orthorhombic SrCaZrRuO6 [No. 47] was studied in r2SCAN (remark: doubtful), where its net moment equals 0.20 μB per atom.
Within PBEsol, a sheet of GeSb2S2Te2 (remark: doubtful) is found to have an electron affinity of 4.99 eV.
Within PBE+D3(BJ), trigonal TiSn2S4Se2 [No. 164] (+0.8% isotropic strain within the (0001) plane) is found to have a theoretical smallest direct gap of 0.331 eV.
monoclinic disodium hydrogen phosphate [No. 4] was studied in HSE06@PBE, where its theoretical band gap equals 6.83 eV.
A 2D slab of BiAsS3 (fixed BiSbS3 cell) was studied in PBE, where its electron affinity equals 5.30 eV.
monoclinic ordered Zr0.5Ti0.5Cl4 [No. 3] (+1.5% isotropic strain within the (001) plane) was studied in LDA, where its volume equals 24.1 Å³ per atom.
CuPt-ordered InGaSb2 [R3m] (at 6 GPa) was studied in PBE, where its change in volume equals -10.60 %.
cubic MnRh2O4 [No. 227] (+1.2% isotropic strain within the (001) plane) was studied in PBEsol, where its theoretical band gap equals 0.53 eV.
trigonal As2AlB3N6 [No. 156] (1 GPa) was studied in GFN1-xTB (tight binding), where its volume equals 10.4 Å³ per atom.
Within PBEsol, orthorhombic Ru3Co [No. 44] is found to have a density of states within about 0.2 eV of the Fermi level of 1.065 states/eV per atom, a mean Fermi velocity of 3.859 10⁵ m/s, a spin polarisation near the Fermi level of 5.41 % and a largest spin moment on one atom of 0.505 μB.
Within PBE, tetragonal BeZnS2 [No. 122] is found to have a lowest optical phonon at the zone centre (negative if imaginary) of 110.5 cm⁻¹, a mean electronic relative permittivity of 5.624, a long-wavelength refractive index (mean over directions) of 2.372 and a birefringence (extraordinary less ordinary index) of -0.035.
Within rVV10, a 2D slab of SnIn2Se2Te2 is found to have a mean distance to the nearest neighbour of 2.903 Å, a height between the outermost atoms of 10.66 Å, a lattice constant a of 4.230 Å and a mean distance from the In site to its 6 nearest neighbours of 2.986 Å.
Within PBEsol, Cd2Zn3S5 [R3m] is found to have a lattice constant a of 3.904 Å, a lattice constant c of 48.55 Å, a density of 4.519 g/cm³ and a mean distance to the nearest neighbour of 2.358 Å.
As measured, unstrained Cs2PtI6 (Fm-3m) has a volume of 38.59 Å³/atom (diffraction). Within r2SCAN, vacancy-ordered double perovskite cesium platinum iodide (-1.2% isotropic strain within the (001) plane) is found to have a volume of 42.5 Å³ per atom.
monoclinic BiP6 [No. 12] was studied in PET-OMat-S (machine-learned potential), where its volume equals 19.9 Å³ per atom.
orthorhombic Pd2Au2In3Sn [No. 38] was studied in LAK, where its density of states within about 0.4 eV of the Fermi level equals 0.317 states/eV per atom.